First-principles data

formula & space group & case & theory & remark & result & experiment \\
\hline
VS$_2$ & P$\bar{3}$m1 & - & DFT-LDA & without LO-TO splitting & highest-frequency Γ mode without LO–TO splitting 446 1/cm & highest zone-centre phonon 390 cm⁻¹ (powder, 5 K, far-infrared absorption in a CsI pellet) \\
SiGe$_9$ & Imm2 & - & GFN1-xTB (tight binding) & - & bulk modulus B$_0$ 69 GPa & - \\
zinc-blende CdTe & - & - & DFT (PBEsol) & doubtful & ⟨ε$_∞$⟩ 9.510; n$_{avg}$ (long-wavelength limit, mean over directions) 3.084 & electronic permittivity 7.21, refractive index 2.67 (infrared) \\
Fe$_3$CoPt$_3$Ni$_5$ & Pmm2 & (001) biaxial strain, ε = -0.75% & DFT (PBE) & - & average volume per atom 12.4 A^3/atom & - \\
BaHfAu4Al4 & P4mm & - & PET-OMat-S (machine-learned potential) & without LO-TO splitting & highest-frequency Γ mode without LO–TO splitting 389 1/cm & - \\
tetragonal TiRh & - & (110) biaxial strain, ε = -1% & PET-OMAD-S (machine-learned potential) & - & average volume per atom 14.3 A^3/atom & unstrained TiRh (P4/mmm): volume 14.95 Å³/atom (diffraction) \\
Hf$_2$TiCN$_2$ & I4mm & (001) biaxial strain, ε = -0.5% & DFT (PBEsol) & - & electronic DOS in a window of about ±0.2 eV centered on the Fermi energy 0.307 states/eV per atom; elastic strain energy 1.179 meV/atom; average in-plane stress (tensile positive) -3.395 GPa & - \\
Sr$_2$ZrSnO$_6$ & P4/mmm & - & DFT (PBEsol) & - & ΔH$_f$ -2.83 eV per atom & - \\
domeykite (Cu$_3$As) & - & -2.25% [001] uniaxial strain & DFT-LDA & - & electronic DOS in a window of about ±0.4 eV centered on the Fermi energy 0.243 states/eV per atom; elastic strain energy 2.280 meV/atom; uniaxial stress σ (positive in tension) -2.276 GPa & - \\
BaAl$_2$ZrO$_6$ & R32 & at 6 gigapascals & DFT (PBE) & - & dilatation ΔV/V -3.505 % & - \\
NbTi$_3$Si$_4$ & Pmmm & - & SCAN & - & electronic DOS in a window of about ±0.2 eV centered on the Fermi energy 0.575 states/eV per atom & - \\
Mo$_3$Mn$_3$IrCo & Pm & in the Mo$_3$Mn$_3$IrPt lattice & DFT-LDA & - & electronic DOS in a window of about ±0.2 eV centered on the Fermi energy 1.357 states/eV per atom; spin polarization around the Fermi energy -2.44 %; largest atomic spin magnetic moment 1.127 μB & - \\
WReO$_6$ & P4/mmm & +3% [001] uniaxial strain & AM05 & - & average volume per atom 13.9 A^3/atom & - \\
La$_2$Cl$_3$Br$_3$ & P$\bar{6}$ & - & hybrid DFT (HSE06) & - & calculated band gap E$_g$ 5.04 eV & - \\
Sn$_2$SeTe & R$\bar{3}$m & in the Pb$_2$SeTe lattice & B3LYP & - & calculated band gap E$_g$ 0.87 eV & - \\
ZnSiN$_2$ & P3m1 & - & DFT-LDA & - & average volume per atom 10.2 A^3/atom & - \\
Ag$_5$Cl$_3$I$_2$ & Immm & under biaxial strain of +3% in the (001) plane, other dimensions fixed & DFT (PBEsol) & doubtful & hole effective mass m$_h$* harmonically averaged over directions 0.583 mₑ; elastic strain energy 12.95 meV/atom & - \\
GeSi5N8 & Pm & +1.2% uniaxial strain along [001] & DFT (PBEsol) & - & longest N bond length in the first coordination shell 1.834 angstrom; average Poisson strain -0.345 % & - \\
monoclinic CdGeSi₂O₇ & C2, No. 5 & - & SevenNet-0 (machine-learned potential) & - & ΔH$_f$ -2.16 eV per atom & - \\
Mo$_3$InTe$_3$ & P6$_3$/m & -1% [11$\bar{2}$0] uniaxial strain & DFT (PBE) & - & average volume per atom 26.3 A^3/atom & - \\
TaCr$_5$N$_6$ & Cm & ferromagnetic & DFT (PBE) & - & ΔH$_f$ -0.55 eV per atom & - \\
cubic Ca$_2$Ge & - & - & PET-OMat-S (machine-learned potential) & - & bulk modulus B$_0$ 33 GPa & - \\
SnGe$_4$C & P3m1 & - & DFT (PBE) & - & electronic DOS in a window of about ±0.2 eV centered on the Fermi energy 0.159 states/eV per atom; arithmetic mean of the Voigt and Reuss shear moduli 32.40 GPa; isotropic Young's modulus in the Voigt–Reuss–Hill (VRH) scheme 81.64 GPa; elastic stiffness constant C$_{11}$ 92.21 GPa; elastic stiffness constant C$_{12}$ 37.12 GPa; elastic stiffness constant C$_{13}$ 30.16 GPa & - \\
behierite (BTaO$_4$) & - & - & MACE-MPA-0 (machine-learned potential) & - & average volume per atom 9.0 A^3/atom & volume 8.82 Å³/atom (diffraction) \\